Simulation summary

Compound	Symmetry	Case	experiment	Functional	Result
FeCo$_2$Pd	P2/m	-	-	optB86b-vdW	volume 12.1 A^3/atom
InB$_2$N$_3$	Cm	-	-	GGA-PBE	volume 11.1 A^3/atom
TiWN$_2$	P4/mmm	-	-	PET-OMAD-S (machine-learned potential)	heat of formation -0.96 eV atom⁻¹
wurtzite ZnTe	-	-	a = 4.31, c = 7.09 Å (hexagonal high-temperature form, high-temperature form, above 430 C); ZnTe (cubic, F-43m): density 5.67 g/cm³ (single crystal)	GGA-PBE	unit-cell edge length a 4.362 angstrom; lattice constant c 7.179 angstrom; mass density 5.419 g/cm3; mean nearest-neighbor separation 2.676 angstrom
berndtite (SnS$_2$)	P-3m1	pressure: 6 GPa	SnS2 (P-3m1) at ambient pressure: electronic permittivity 7.6 (in the basal plane)	PBE+D3(BJ)	lowest optical-branch frequency at the BZ center (negative for an imaginary mode) 218.5 cm^-1; ⟨ε$_∞$⟩ 10.29
L12 AuCu3	Pm-3m	+3% uniaxial strain along [001], other dimensions held	-	EAM (force field)	strain energy per atom 8.506 meV/atom; axial stress under uniaxial loading (tensile positive) 6.752 GPa
Li$_2$FeO$_3$	Cmc2$_1$	ε$_{biax}$ = +2% in the (100) plane, all other strains zero	-	LDA+U	highest spin moment of any atom 3.349 μB
ordered K$_{0.5}$Li$_{0.5}$BiO$_3$	R32	-	-	GGA-PBEsol	volume 13.6 A^3/atom